| Crystal | Symmetry | Case | experiment | Functional | Result |
|---|---|---|---|---|---|
| Sr2PtSe | R-3m | - | - | DFT (r2SCAN) | lowest optical phonon at the zone centre (negative if imaginary) 79.62 cm⁻¹; mean lattice thermal conductivity at 300 K 2.920 W/(m K); lattice thermal conductivity across the c axis at 300 K 2.902 W/(m K); lattice thermal conductivity along the c axis at 300 K 2.955 W/(m K); mean lattice thermal conductivity at 300 K with a single isotope of each element 2.942 W/(m K) |
| BaLaZr2O5 | P4/mmm | - | - | MACE-MPA-0 (machine-learned potential) | lowest optical phonon at the zone centre (negative if imaginary) 53.73 cm⁻¹ |
| InGaS3 | Cmc21 | +1.5% biaxial strain in the (010) plane, other dimensions held | - | PET-OMat-S+D3(BJ) (machine-learned potential) | lowest optical phonon at the zone centre (negative if imaginary) 38.51 cm⁻¹ |
| SrMgCdN2 | I4mm | - | - | MACE-MPA-0 (machine-learned potential) | lowest optical phonon at the zone centre (negative if imaginary) -224.9 cm⁻¹ |
| Zr2RuSi2 | Immm | -0.5% uniaxial strain along [001] | - | DFT (PBEsol) | lowest optical phonon at the zone centre (negative if imaginary) 149.8 cm⁻¹ |
| TlAlPAs | R3m | - | - | DFT (PBEsol) | lowest optical phonon at the zone centre (negative if imaginary) 47.94 cm⁻¹; mean lattice thermal conductivity at 300 K 16.00 W/(m K); lattice thermal conductivity across the c axis at 300 K 17.82 W/(m K); lattice thermal conductivity along the c axis at 300 K 12.35 W/(m K); mean lattice thermal conductivity at 300 K with a single isotope of each element 16.05 W/(m K) |
| Al2Ga4As3Sb3 | P3m1 | - | - | DFT (PBEsol) | lowest optical phonon at the zone centre (negative if imaginary) 30.67 cm⁻¹; mean lattice thermal conductivity at 300 K 19.51 W/(m K); lattice thermal conductivity across the c axis at 300 K 22.82 W/(m K); mean lattice thermal conductivity at 300 K with a single isotope of each element 19.82 W/(m K) |
| CuCdAlS3 | Cm | - | - | DFT (r2SCAN) | lowest optical phonon at the zone centre (negative if imaginary) 59.79 cm⁻¹; mean lattice thermal conductivity at 300 K 5.909 W/(m K); mean lattice thermal conductivity at 300 K with a single isotope of each element 5.979 W/(m K) |
| Pt2Mo-type MoNi2 | Immm | -4.5% equibiaxial strain in (001) | - | DFT (r2SCAN) | lowest optical phonon at the zone centre (negative if imaginary) 180.7 cm⁻¹ |
| Sr4MgTe5 | R-3m | - | - | PET-OMAD-S (machine-learned potential) | lowest optical phonon at the zone centre (negative if imaginary) 38.56 cm⁻¹ |
| hafnon (HfSiO4) | - | - | HfSiO4 (phase not stated): electronic permittivity = 3.8 | r2SCAN+D3(BJ) | lowest optical phonon at the zone centre (negative if imaginary) 139.7 cm⁻¹; mean electronic relative permittivity 3.705; long-wavelength refractive index (mean over directions) 1.925; birefringence (extraordinary less ordinary index) 0.051 |
| ScIn2AlN4 | Cmmm | at 4.5 GPa | - | DFT (r2SCAN) | lowest optical phonon at the zone centre (negative if imaginary) 113.0 cm⁻¹ |
| MgPt2In | I4/mmm | - | - | DFT (PBEsol) | lowest optical phonon at the zone centre (negative if imaginary) 82.45 cm⁻¹; resistivity from phonons at 300 K (in the basal plane) 6.001 μΩ cm; resistivity from phonons at 300 K (along c) 2.507 μΩ cm; electron-phonon coupling constant λ 0.165; electrons' mean free path at 300 K 34.15 nm |
| ordered Hf0.5Zr0.5GeO4 | Cm | - | - | DFT (r2SCAN) | lowest optical phonon at the zone centre (negative if imaginary) 91.63 cm⁻¹; mean electronic relative permittivity 3.916; long-wavelength refractive index (mean over directions) 1.979 |
| rock-salt PbSe | - | under uniaxial strain of -3.6% in the [111] direction | - | hybrid DFT (HSE06) | lowest optical phonon at the zone centre (negative if imaginary) 21.30 cm⁻¹ |
| Ga5AlP4As2 | P3m1 | +2% uniaxial strain along [11-20] | - | DFT (r2SCAN) | lowest optical phonon at the zone centre (negative if imaginary) 44.57 cm⁻¹ |
| HfPd6Zn | P4/mmm | (001)-plane biaxial strain: +1.5%, cell clamped out of plane | - | DFT (PBEsol) | lowest optical phonon at the zone centre (negative if imaginary) 98.55 cm⁻¹ |
| WVTe4 | P-6m2 | - | - | rVV10 | lowest optical phonon at the zone centre (negative if imaginary) 21.37 cm⁻¹ |
| ScInSe2 | R3m | - | - | SevenNet-l3i5 (machine-learned potential) | lowest optical phonon at the zone centre (negative if imaginary) 17.64 cm⁻¹ |
| RaSrSTe | R3m | +2% uniaxial strain along [0001] | - | DFT (r2SCAN) | lowest optical phonon at the zone centre (negative if imaginary) 65.19 cm⁻¹; mean electronic relative permittivity 4.876; long-wavelength refractive index (mean over directions) 2.208; birefringence (extraordinary less ordinary index) 0.013 |
| CaIr2SiPb | I4mm | - | - | DFT (PBEsol) | lowest optical phonon at the zone centre (negative if imaginary) 93.29 cm⁻¹ |
| BaMgPt2O6 | Amm2 | - | - | MACE-MPA-0 (machine-learned potential) | lowest optical phonon at the zone centre (negative if imaginary) 80.74 cm⁻¹ |
| half-Heusler ZrIrSb | - | - | thermal conductivity = 9.5 W/(m K) (polycrystal, 97% dense, 300 K, laser flash) | PET-OMAD-S (machine-learned potential) | lowest optical phonon at the zone centre (negative if imaginary) 161.7 cm⁻¹; mean lattice thermal conductivity at 300 K 14.99 W/(m K); mean lattice thermal conductivity at 300 K with a single isotope of each element 15.31 W/(m K) |
| ordered CdS0.2Se0.6Te0.2 | R3m | under uniaxial strain of -1.2% in the [11-20] direction | - | Stillinger-Weber (force field) | lowest optical phonon at the zone centre (negative if imaginary) 37.92 cm⁻¹ |